Simulation summary

| crystal | space group | functional | remark | formation energy [eV atom⁻¹] | measured |
|---|---|---|---|---|---|
| Zr<sub>4</sub>O<sub>7</sub>Te | Pmm2 | MACE-MPA-0 (machine-learned potential) | doubtful: it relaxed to a cell whose proportions differ from the given one's by over 8% | -3.05 | - |
| CdSiO<sub>3</sub> | Imm2 | r2SCAN meta-GGA | - | -2.11 | CdSiO3 (phase not stated): formation enthalpy -1189 kJ/mol (298 K) |
| HfWSiGe | Pmmm | GGA-PBE | - | -0.06 | - |
| CuAl3 | C2/m | r2SCAN+D4 | - | -0.05 | - |
| ZnCl2 | C2/m | DFT-LDA | doubtful: it includes the strain energy of another functional's geometry | -1.28 | ZnCl2 (Pna21): formation enthalpy -415.1 kJ/mol, or -1.434 eV per atom (at 298 K) |
| Mo<sub>2</sub>RuCuAl<sub>8</sub> | Pmm2 | r2SCAN meta-GGA | - | -0.16 | - |
| MgGeO<sub>2</sub> | C2/m | MACE-MPA-0 (machine-learned potential) | doubtful: it includes the strain energy of another functional's geometry | -1.79 | - |
| ordered Sn<sub>0.5</sub>Si<sub>0.5</sub>C | R3m | BLYP | - | 0.43 | - |
| Cd2HfZrO6 | Fm-3m | GGA-PBEsol | - | -2.22 | - |
| cubic TaN | - | DFT-LDA | doubtful: it includes the strain energy of another functional's geometry | -1.52 | TaN (phase not stated): formation enthalpy -252.3 kJ/mol (298 K) |
| In<sub>2</sub>S | Pn-3m | rSCAN | doubtful: it includes the strain energy of another functional's geometry | 0.36 | - |
| NaO<sub>3</sub>Cl | P2<sub>1</sub>/m | GGA-PBE | doubtful: it includes the strain energy of another functional's geometry | -0.64 | NaO3Cl (P213): formation enthalpy -365.8 kJ/mol (298 K) |